First-principles data

Compound	Space group	Case	Functional	Calculated VBM–CBM gap [eV]	observed
KLaHfTiO6	F-43m	-	DFT-HSE06	3.92	-
La5Si4	C2/m	-	HISS	0.00	-
Sc5IrIn4	P4/mmm	+1% (001) biaxial strain, out-of-plane dimension fixed	vdW-DF-C09	0.00	-
Cu2ZnO4	I41/amd	-	PBEsol+D3(BJ)	0.29	-
Al7NSb6	I-4m2	-	DFT-HSE06	0.75	-
SbSe2	C2/m	under biaxial strain of -1% in the (001) plane	GW (G₀W₀@r2SCAN)	1.20	-
PdO2F	C2221	+3% biaxial strain in the (010) plane	r2SCAN+SOC	0.00	-
Hf2NiSi2	C2/m	under biaxial strain of -2.4% in the (001) plane	AM05	0.00	-
Ta2GaCl6	C2/m	-1.5% biaxial strain in the (001) plane	r2SCAN+rVV10	0.00	-
S	P21/c	-	HSE06+D3(BJ)	3.31	S (Fddd): band gap = 2.65 eV (298 K)
BaSnO3	R-3	-	DFT-HSE06	4.47	BaSnO3 (cubic perovskite, Pm-3m): band gap = 3.17 eV (single crystal, 5 K, optical absorption)
GaAl6BN8	P3m1	-	DFT-r2SCAN	4.03	-
SrPdBr6	R-3	-	GLLB-SC	1.86	-
AgBiS	P1	pressurized to 8 GPa	DFT-PBEsol	0.00	-
KPbTa2O6	Fm-3m	+2% uniaxial strain along [110], other dimensions held	DFT-PBEsol	0.00	-
AlVNb2O8	Cm	ferromagnetic (001) sheets with alternating magnetization	DFT-HSE06	2.73	-
SrO2	Pnma	-	DD-r2SCANH	6.35	-
HfTiSe4	C2	-	HSE06+D3(BJ)	0.60	-
epsilon-Ag3Sn	Pmmn	-	DFT-HSE06	0.00	band gap = 0 eV (a metal, no gap)
Li3NbO4	I-42m	-	DFT-HSE06	7.10	-
Pt2PdFe9	P4/mmm	-	vdW-DF2	0.00	-
Mg2CoSn	P63/mmc	under biaxial strain of -0.5% in the (0001) plane	DFT-HSE06	0.00	-
anosovite-type Ta3N5	-	under biaxial strain of +1% in the (100) plane	DFT-HSE06	2.29	-
Ba2IrPtSe6	Fm-3m	-	MS0	0.00	-